Simulation summary

According to CAM-B3LYP, InGeSbS [No. 156] has a computed band gap Eg of 3.02 eV. Experimentally, CaIn2O4 (Pnma) has a band gap of 3.2 eV (powder, approximate, RuO2-loaded photocatalyst). According to r2SCAN+D3(BJ)-ATM, CaIn2O4 (calcium indium oxide) [No. 63] has a computed band gap Eg of 2.40 eV. According to r2SCAN+SOC, Li3ClBr2 [No. 44] has a computed band gap Eg of 5.65 eV. According to PBEsol+SOC, Ni3Li [No. 221] has a computed band gap Eg of 0.00 eV. At the PBE0 level, GaBP2 [P-4m2] (-1.2% biaxial strain in the (110) plane) shows a computed band gap Eg of 1.67 eV. At the RS-DDH level, IrNaSe2 [No. 166] shows a computed band gap Eg of 1.39 eV. According to r2SCAN+SOC, HfZrIn [P4/nmm] (-2.4% biaxial strain in the (110) plane) has a computed band gap Eg of 0.00 eV. At the HSE06 level, Zn4TeS3 [No. 186] shows a computed band gap Eg of 2.70 eV. At the HSE06 level, Rh2Ir7 [No. 162] shows a computed band gap Eg of 0.00 eV. According to r2SCAN, TaIrO4 [No. 109] has a computed band gap Eg of 1.40 eV. At the GLLB-SC level, GaIn3P3As [No. 38] ((001) plane strained biaxially by +3%, remaining dimensions unchanged) shows a computed band gap Eg of 0.58 eV. When Zn2MgO3 (alloy, P63mc) is measured, the band gap is 3.99 eV (film, optical transmission). At the HSE06 level, Zn2MgO3 [No. 139] (ε_biax = +0.8% in the (001) plane) shows a computed band gap Eg of 3.33 eV. At the AM05 level, AuLaOS [No. 67] shows a computed band gap Eg of 0.87 eV. According to r2SCAN, AlSc3B8 [No. 191] has a computed band gap Eg of 0.00 eV. At the r2SCAN level, LuAlO3 (lutetium orthoaluminate) [No. 167] shows a computed band gap Eg of 6.04 eV. According to HSE03+SOC, Zr3SSeTe4 [No. 156] (ε_biax = +2% in the (0001) plane) has a computed band gap Eg of 0.00 eV.